First-principles data

According to rev-vdW-DF2, Ga2SeS (space group P-6m2, No. 187) has a formation energy of -0.7 eV/atom.
At the PW91 level, SnSi2 (space group I41/amd, No. 141) shows a formation energy of 0.3 eV/atom.
At the vdW-DF-cx level, BaS (space group Pm-3m) shows a formation energy of -2.3 eV/atom. Experimentally, BaS (Fm-3m) has a formation enthalpy of -111.2 kcal/mol (291 K).
According to SevenNet-l3i5 (machine-learned potential), Ti3Al (space group P63/mmc, No. 194) has a formation energy of -0.3 eV/atom. As measured, it has a formation enthalpy of -96 kJ/mol.
According to GGA-PBEsol, ScBi2RuO6 (space group R3, No. 146) (remark: doubtful: it includes the strain energy of another functional's geometry) has a formation energy of -1.7 eV/atom.
At the GGA-PBE level, LaTaO4 (space group P2/c) shows a formation energy of -3.2 eV/atom.
According to SevenNet-l3i5+D3(BJ) (machine-learned potential), Al4TeSe2S (space group P3m1) has a formation energy of -0.6 eV/atom.
According to GGA-PBE, SrPbAl4Te8 (space group P422, No. 89) has a formation energy of -0.6 eV/atom.
At the GGA-PBEsol level, Mo3Cr3Sn2 (space group R32) shows a formation energy of 0.2 eV/atom.
At the r²SCAN level, MoC (space group P63/mmc) shows a formation energy of 0.0 eV/atom. When MoC (phase not stated) is measured, the formation enthalpy is -28.5 kJ/mol (298.15 K).
According to PBE+D3(BJ)-ATM, ScInN2 (space group P4/mmm, No. 123) has a formation energy of -0.8 eV/atom.
At the MACE-MPA-0+D3(BJ) (machine-learned potential) level, AlIn2GaO6 (space group R3, No. 146) shows a formation energy of -2.2 eV/atom.
According to PET-OMat-S (machine-learned potential), RuNiGe2 (space group Pmc21, No. 26) has a formation energy of -0.3 eV/atom.
According to GGA-PBE, HfNbRe2 (space group C2/m, No. 12) (remark: doubtful: it includes the strain energy of another functional's geometry) has a formation energy of -0.1 eV/atom.
According to rev-vdW-DF2, β-PbO (space group Pbcm, No. 57) (started as Pbcm) has a formation energy of -1.2 eV/atom. Experiment gives PbO (Pbcm) a formation enthalpy of -217.3 kJ/mol (at 298 K).
At the GGA-PBE level, PtCuAl (space group P3m1) (remark: doubtful: it includes the strain energy of another functional's geometry) shows a formation energy of -0.3 eV/atom.